At the Tersoff (force field) level, wurtzite GaAs (+1.2% uniaxial strain along [11-20]) (remark: without LO-TO splitting) shows a highest-frequency Γ mode without LO–TO splitting of 347 cm-1. Measurements on GaAs (P63mc) find a highest zone-centre phonon of 267 cm⁻¹ (nanostructure, Raman scattering at room temperature).